formula; symmetry; system; experiment; method; remark; result
YScAlN3; P3m1; +1.5% biaxial strain in the (0001) plane, other dimensions held; -; MACE-MPA-0 (machine-learned potential); without LO-TO splitting; maximum zone-center phonon frequency (no LO-TO splitting) 628 cm^-1
spinel cobalt orthosilicate; -; (001) biaxial strain, ε = +3%; unstrained Co2SiO4 (Pnma): volume 10.51 Å³/atom (2 K, diffraction); GGA-PBE; -; volume 10.0 Å³/atom
Sc₃TiO₆; P6̄2m, No. 189; -; -; GGA-PBEsol; -; ΔHf -3.24 eV atom⁻¹
YSc₂N₃; I4/mmm, No. 139; (110) biaxial strain, ε = -2.25%; -; BLYP; -; mean density of states in a window of roughly ±0.2 eV centred on EF 0.017 states/eV per atom
Mg₅S₃Te₂; R3m, No. 160; -; -; PBEsol+D3; doubtful: it includes the strain energy of another functional's geometry; ΔHf -1.16 eV atom⁻¹
Al₄TeSe₂S; R3m, No. 160; -; -; DFT-LDA; -; computed minimum direct band gap 1.117 eV
PdPt₂Ni₂; Imm2, No. 44; -; -; r2SCAN+rVV10; -; "mean density of states in a window of roughly ±0.2 eV centred on EF 1.030 states/eV per atom; spin polarization near the Fermi level -65.24 %; largest on-site spin moment 0.968 μ_B"
Ti₂IrPtSi₄; Pm, No. 6; (100) biaxial strain, ε = +3%; -; DFT-LDA; -; "lattice parameter a 4.919 Å; cell parameter along the b axis 4.047 Å; lattice parameter c 5.748 Å; density ρ 8.645 g/cm3; average distance from each atom to its closest neighbor 2.500 Å; shortest Ti nearest-neighbour distance 2.549 Å"